Computed values

[DFT-r2SCAN] orthorhombic GaAl₅Sb₂As₄ (Pmm2): formation energy per atom = -0.47 eV/atom
[PET-OMat-S (machine-learned potential)] rhombohedral GaAl₃O₆ (R3), Hg substituting for Ga, site fraction 1/4: substitution energy = 6.06 eV
[DFT-r2SCAN] InAlS3 (R32): calculated band gap Eg = 1.88 eV
[SevenNet-0 (machine-learned potential)] tetragonal MgRuSn₄ (I4/mcm), Pt substituting for Ru, site fraction 1/4: substitution energy = -0.72 eV
[PBE+D3(BJ)] monoclinic SnPt₃S₂Se₆ (P2/m), nanosheet, 1-layer slab: electron affinity = 4.51 eV
[SevenNet-l3i5+D3(BJ) (machine-learned potential)] cubic Na₂O (Fm-3m): average volume per atom = 13.8 A^3/atom [observed: volume = 14.25 Å³/atom (diffraction)]
[DFT-PBEsol] K2Hg2BiSb (P-6m2), Cd substituting for Hg (next to 3 Sb), 1 in 8 (remark: doubtful): calculated E_gap (HOMO-LUMO) = 0.000 eV
[DFT-PBEsol] YSc2N3 (Immm), (010) surface, 7.0 Å film (remark: doubtful: the gap is so narrow that the bands may be crossed or inverted): calculated minimum direct band gap = 0.120 eV
[DFT-PBEsol] tetragonal Ta₂Si₃C₅ (I-4m2), N substituting for C (site 2 of 3), 10% N doping: electronic density of states near the Fermi level (within about 0.4 eV) = 0.446 states/eV per atom
[revTPSS] hexagonal La₃Y (P6₃/mmc): electronic density of states near the Fermi level (within about 0.4 eV) = 1.723 states/eV per atom
[rigid-ion Morse (force field)] orthorhombic MgZnGeO₄ (Imma): Hill shear modulus = 87.95 GPa, Hill-averaged Young's modulus = 226.3 GPa, maximum zone-centre phonon frequency ω_max of the modelled cell = 883.4 cm-1
[GFN1-xTB (tight binding)] Mo₆SnS₈ Chevrel phase: electronic density of states near the Fermi level (within about 0.4 eV) = 0.603 states/eV per atom
[rSCAN] Ti₃GaAl₂, (001)-oriented film, film thickness ca. 14 Å, Miller indices {101} referred to the underlying tetragonal lattice: vacuum work function = 4.54 eV
[SCAN] orthorhombic Ti₂NbVSi₈ (C222) (remark: doubtful: it includes the strain energy of another functional's geometry): formation energy per atom = -0.49 eV/atom
[rev-vdW-DF2] TaTi3C4 (C2/m): average volume per atom = 10.4 A^3/atom
[PBE+D3(BJ)] zinc-blende GaAs (F-43m), (110) surface, 22.4 Å film: electron affinity = 4.19 eV [observed: electron affinity = 4.07 eV (single crystal, (110) face, photoelectric threshold minus gap)]
[revTPSS] InGa3As4 (Cm), (010) surface, 10.4 Å film: E_vac − E_VBM = 5.07 eV
[DFT-PBEsol] Ga₂O₃, (100)-oriented film, roughly 12 Å in thickness, outermost Ga sites occupied by In: E_vac − E_VBM = 6.73 eV
[DFT-PBEsol] WN (P63mc), (10-10) surface, 7.5 Å film: average nearest-neighbour interatomic distance = 1.968 Å, film thickness t from the outermost nuclear positions = 5.910 Å, minimum distance between any two atoms = 1.912 Å
[WC] monoclinic Pb₃Se₂Te (C2/m), (010) slab, film thickness 20.2 Å: electron affinity = 4.33 eV
[DFT (LDA)] monoclinic BiSbTe₃ (P2/m): average volume per atom = 31.9 A^3/atom
[DFT-PBEsol] GeBiTe2 (R-3m), (11-20) surface, 4.1 Å film: calculated band gap Eg = 0.00 eV
[HSE06@PBE] orthorhombic InS (Pnnm), (001) surface, 7.9 Å film: E_vac − E_VBM = 5.92 eV
[DFT (LDA)] W3Mo2 (C2/m), (100) surface, 19.5 Å film (remark: doubtful: it includes the strain energy of another functional's geometry): surface energy per unit area = 3.79 J/m^2